Calculated properties

According to SOGGA11, Sc2RuNi (Fm-3m) has an elastic tensor component C44 of 52.87 GPa, a ħω_p (directional average) of 3.866 eV, a ρ × λ (directional average) of 16.73 10⁻¹⁶ Ω m², a Hill-averaged Poisson ratio of 0.304, a polycrystalline P-wave velocity of 5.553 km s⁻¹ and an aggregate shear-wave velocity VS of 2.944 km s⁻¹.

According to AM05, Ca5VO6 (C2/m) (remark: not the ground state) has an atomic volume of 12.8 Å^3/atom.

At the DFT-HSE06 level, Rh3CuAl4 (P4/mmm) shows an enthalpy of formation of -1.08 eV/atom.

According to MS1, SnSSe (Cc) has an atomic volume of 32.1 Å^3/atom.

In the lab, YCo4Ga (alloy, P6/mmm) shows an ordered moment of 0.9 μB (for Co, 293 K, neutron powder diffraction). At the DFT-r2SCAN level, YCo4Ga (F-43m) shows a DOS within ~0.2 eV of EF of 1.096 states/eV per atom, a spin polarisation of the electronic states near the Fermi level of -49.51 % and a largest local spin magnetic moment μ_spin of 1.825 Bohr magnetons.

At the DFT-r2SCAN level, Cd3Zn3S2Se4 (Cm) shows an εs of 9.4.

When unstrained LaNbO4 (fergusonite, C2/c) is measured, the refractive index is 2.077 (single crystal, least principal value). According to DFT-PBEsol, fergusonite lanthanum niobate (C2/c) (-0.8% uniaxial strain parallel to [001]) has a lowest zone-center optical phonon frequency (negative if imaginary) of 111.0 cm⁻¹, an average electronic part of the relative permittivity of 4.941 and a direction-averaged n(0) of 2.223.

At the DFT-PBEsol level, BaRh2B2 (I4/mmm) shows a ρλ along the c-axis of 41.53 10⁻¹⁶ Ω m².